BLYP gives SrScAgTe₃ (Cmcm) a cell volume per atom of 31 A^3/atom.

r²SCAN predicts that zincblende Si₀.₅Ge₀.₅ has a unit-cell parameter a of 5.544 angstrom, a crystal density of 3.927 g/cm³, an avg. NN distance rNN of 2.400 angstrom, a d_min(Ge–first shell) of 2.400 angstrom and a longest Ge bond length in the first coordination shell of 2.400 angstrom.

GLLB-SC predicts that K2NiF4-type Ca₂SiO₄ (I4/mmm) (+1% biaxial strain in the (100) plane) has a calculated minimum direct band gap of 8.693 eV.

r2SCAN+rVV10 predicts that Mg₄CuTl (I422) has a formation energy per atom of 0.0 eV/atom.

WC predicts that Ca₂LaNbO₆ (C2/m) has a cell volume per atom of 14 A^3/atom.

r2SCAN+D3(BJ) predicts that YSeF (P-6m2) has a static k value of 16.

MACE-MPA-0+D3(BJ) (machine-learned potential) predicts that ordered Sr₀.₅Ca₀.₅Sc₂O₄ (F-43m) has a formation energy per atom of -3.6 eV/atom.

r²SCAN predicts that Rb₂Li₂ThO₄ (C2/m) has a static k value of 12.

r²SCAN gives monoclinic VBiO₄ a cell volume per atom of 13 A^3/atom. When VBiO4 (C2/c) is measured, the volume is 12.88 Å³/atom (295 K, diffraction).

HSE06 predicts that Zr3Pt4As4 (I-42m) has a calculated minimum direct band gap of 1.011 eV.

r²SCAN predicts that LiScO₂ (I-42d) has a calculated minimum direct band gap of 5.376 eV.

BLYP+D3(BJ)-ATM predicts that Ba₂PtH₄ (I4/mmm) has an elastic stiffness constant C13 of 22.50 GPa, an elastic stiffness constant C33 of 59.56 GPa, an elastic stiffness constant C44 of 6.08 GPa, a Hill-averaged Poisson ratio of 0.342, a polycrystalline longitudinal sound velocity of 2.901 km s⁻¹ and a speed of sound (shear waves, polycrystal) of 1.422 km s⁻¹.

r²SCAN gives WRu₂Ni (P4/mmm) (-1% uniaxial strain along [001]) (remark: without LO-TO splitting) a highest optical phonon frequency at Γ of 236 cm⁻¹.

MACE-MPA-0 (machine-learned potential) gives Ag2Ni3As (R-3m) an elastic stiffness constant C44 of 46.02 GPa, a Hill-averaged Poisson ratio of 0.333, a polycrystalline longitudinal sound velocity of 4.399 km s⁻¹, a speed of sound (shear waves, polycrystal) of 2.201 km s⁻¹ and an elastic Debye temperature θD of 305.8 K.

r2SCAN+SOC predicts that InB₃As₂Sb₂ (P-4m2) has a near-Fermi-level density of states (DOS, window half-width ≈ 0.2 eV) of 0.017 states/eV per atom.

HSE06 gives Ba2H2O2ClBr (P3m1) (on the lattice of Sr2H2O2ClBr) an avg. NN distance rNN of 1.812 angstrom and an average distance from the Ba site to its 3 nearest neighbors of 2.539 angstrom.

LDA predicts that Li₃Ti₃Ir₃Sn₂Si (Imm2) has a mh* (harmonic average over directions) of 0.832 m_e and an energy of mixing ΔE_mix (reference states: LiTiIrSn and LiTiIrSi, both in space group F-43m) of 3.293 meV/atom.

PBEsol gives ordered In₀.₄Al₀.₆P₀.₆Sb₀.₄ (R3m) (remark: without LO-TO splitting) a highest optical phonon frequency at Γ of 419 cm⁻¹.

HSE06 predicts that IrCuGa₄ (I422) (remark: doubtful: it includes the strain energy of another functional's geometry) has a formation energy per atom of -0.3 eV/atom.

OFR2 gives ZnCd₅O₆ (R32) a near-Fermi-level density of states (DOS, window half-width ≈ 0.4 eV) of 0.219 states/eV per atom.

PET-MAD-S 1.6+D3(BJ) (machine-learned potential) gives CsCu₃S₂ (P-3m1) a κl,avg (300 K) of 1.350 W/(m K), a κL perpendicular to c at 300 K of 1.468 W/(m K), a c-axis component of the lattice thermal conductivity tensor at 300 K of 1.116 W/(m K) and a κl,avg (300 K, no isotope scattering) of 1.352 W/(m K).

HSE06 predicts that Cd2ZnTe3 (P3m1) has a calculated Eg of 1.5 eV.

r²SCAN gives MgZrPtAg (F-43m) a near-Fermi-level density of states (DOS, window half-width ≈ 0.2 eV) of 0.646 states/eV per atom, a mean Fermi velocity ⟨vF⟩ of 4.496 10⁵ m/s, a direction-averaged Drude plasma frequency of 4.547 eV and a ρ × λ (directional average) of 11.71 10⁻¹⁶ Ω m².

LDA gives NiGe (P2₁3) a near-Fermi-level density of states (DOS, window half-width ≈ 0.2 eV) of 0.388 states/eV per atom.